- ordered Ta$_{0.8}$Nb$_{0.2}$N (No. 187): DFT-r2SCAN (remark: doubtful: the average over energy may be far from the value at the Fermi level itself, and can even change the other way) density of electronic states g(E) within roughly 0.4 eV on either side of the Fermi level 0.047 states/eV per atom
- α-GeS, isolated sheet, 3 monolayers: rev-vdW-DF2 hole effective mass m$_{h}$* harmonically averaged over directions 1.868 m₀
- mackinawite (FeS), isolated sheet, 3 monolayers: rVV10 (remark: doubtful) avg. NN distance r$_{NN}$ 2.184 Å, thickness between the outermost atoms 12.56 Å, mean interlayer d-spacing 5.047 Å
- V (No. 229), (110) slab, thickness t = 10.6 Å: DFT-PBEsol calculated band gap E$_{g}$ 0.00 eV [experiment: bulk V (Im-3m): band gap 0 eV (a metal, no gap)]
- B3 BeS, (110) slab, thickness t = 20.7 Å: DFT-PBE calculated direct gap E$_{g}$,dir 3.294 eV
- InMnO$_{3}$ (No. 194), neutral Mn vacancy defect (VMn), supercell size: 30 atoms: DFT-PBEsol (remark: not the ground state) density of electronic states g(E) within roughly 0.4 eV on either side of the Fermi level 0.123 states/eV per atom, spin polarization near the Fermi level 69.34 %, total magnetic moment per cell 17 μ_B, largest on-site spin moment 3.367 μ_B
- In5P2AsSb2 (Cm), neutral Sb vacancy (site 1 of 2), 30-atom cell, from the pure elements: SevenNet-0 (machine-learned potential) formation enthalpy 1.10 eV
- K$_{2}$NNa$_{2}$P$_{3}$Pb$_{2}$ (No. 42): DFT-PBEsol (remark: doubtful: it includes the strain energy of another functional's geometry) ΔH$_{mix}$ relative to KNaPbN$_{2}$ (P$\bar{4}$m2) and KNaPbP$_{2}$ (P$\bar{4}$m2) 13.71 meV per atom
- ordered Al$_{1.5}$Ga$_{0.5}$O$_{3}$ (No. 146), Sn on the Al site (SnAl) (site 2 of 3), site fraction 1/12: RPBE+D3 total magnetic moment per cell 0.926 μ_B, largest on-site spin moment 0.254 μ_B
- A-type O$_{3}$Y$_{2}$ (No. 164), (11$\bar{2}$0) slab, thickness t = 7.3 Å: HSE06@PBE calculated direct gap E$_{g}$,dir 4.342 eV [experiment: bulk O3Y2 (Ia-3): band gap 5.6 eV (approximate value)]
- FePb$_{2}$PdSn$_{2}$ (No. 5): DFT-PBEsol average distance from Pb to its 15 nearest neighbors 3.299 Å, average distance from Sn to its 15 nearest neighbors 3.292 Å
- ordered Ge$_{1.5}$Si$_{1.5}$N$_{4}$ (No. 9): DFT (LDA) (remark: doubtful: it includes the strain energy of another functional's geometry) E$_{f}$ -0.92 eV atom⁻¹
- MgSe$_{2}$Sr (No. 123), (110) slab, thickness t = 5.9 Å: HSE06@PBE calculated band gap E$_{g}$ 2.34 eV
- ordered Sr$_{2}$Mg$_{0.5}$Zn$_{0.5}$N$_{2}$ (No. 65), (100) slab, thickness t = 5.4 Å: HSE06@PBE calculated direct gap E$_{g}$,dir 1.151 eV
- FeCoNi2 (Pmm2): PET-OMat-S (machine-learned potential) (remark: without LO-TO splitting) highest-frequency Γ mode without LO–TO splitting 273 1/cm
- MgO (P42/mnm), (100) surface, 5.6 Å film: rigid-ion Morse (force field) surface formation energy 0.91 J/m² [experiment: MgO (Fm-3m): surface energy 1.2 J/m² ((100) face, fracture energy, fracture experiments)]
- NiScSi (No. 62): DFT-PBE calculated band gap E$_{g}$ 0.00 eV
- Cu$_{4}$Mn$_{2}$PtS$_{8}$Sn (No. 38): MACE-MPA-0 (machine-learned potential) E$_{f}$ -0.36 eV atom⁻¹
- Pt3PdGe2Si2 (Pm), Al substituting for Si (8-fold site), 1 in 8: DFT-r2SCAN substitution energy -0.90 eV
- GaInO$_{3}$ (No. 148), neutral In interstitial (In$_\text{i}$), 40-atom supercell, elemental reference states: SevenNet-l3i5 (machine-learned potential) formation enthalpy 5.65 eV
- AlF$_{5}$Fe (No. 71), (100) slab, thickness t = 9.0 Å: DFT-PBEsol surface formation energy 0.71 J/m²
- CoMnNiPt (No. 74): SevenNet-0 (machine-learned potential) modulus of rigidity (Hill average) 68.13 GPa, E$_{VRH}$ 178.8 GPa, largest normal-mode wavenumber at the simulation cell's Brillouin-zone center 257.4 1/cm, ΔH$_{mix}$ relative to Co$_{2}$PtNi (Cmmm) and Mn$_{2}$PtNi (Cmmm) -8.476 meV per atom
- As$_{2}$GaIn$_{2}$Sb (No. 8), neutral Ga vacancy defect (VGa), 30-atom supercell, elemental reference states: DFT-PBE (remark: doubtful) formation enthalpy 2.60 eV
- GaAl4As5 (Imm2), (100) surface, 8.0 Å film: DFT-PBEsol ionisation energy 5.32 eV
- NiSiTa (No. 216), neutral Si on the Ni site (SiNi), supercell size: 24 atoms: DFT-PBEsol average outward displacement of the defect's nearest neighbors 0.007 Å, largest atomic shift in the host crystal 0.033 Å
- ordered Ge$_{0.75}$Si$_{0.25}$ (No. 8), In on the Ge site (InGe) (site 9 of 9), site fraction 1/27: DFT-r2SCAN a 14.80 Å, b lattice parameter 3.954 Å, lattice parameter c 9.499 Å, mean dopant-site bond length (CN = 4) 2.559 Å, volumetric strain based on volume per atom 1.602 %
- NaLiY2Se4 (C2/m), (010) surface, 8.1 Å film: DFT-PBEsol EA 3.02 eV
- ε-FeSi-type NiSi, (001) slab, thickness t = 4.5 Å: DFT-PBE WF 4.73 eV [experiment: NiSi (Pnma): work function 4.82 eV]
- Co$_{3}$Nb (No. 194), W on the Nb site (WNb), site fraction 1/6: WC (remark: doubtful: the average over energy may be far from the value at the Fermi level itself, and can even change the other way) density of electronic states g(E) within roughly 0.4 eV on either side of the Fermi level 1.060 states/eV per atom
- AlAs$_{3}$Ga$_{2}$ (No. 36): DFT-PBEsol calculated band gap E$_{g}$ 0.84 eV
- NaLiNb2O6 (R3), neutral Na-on-Li antisite, 40-atom cell, from the pure elements: DFT-PBEsol (remark: doubtful: it includes the strain energy of another functional's geometry) formation enthalpy 0.13 eV
- PtSiTi (No. 62), (010) slab, thickness t = 7.6 Å: MACE-MPA-0+D3(BJ) (machine-learned potential) surface formation energy 2.93 J/m²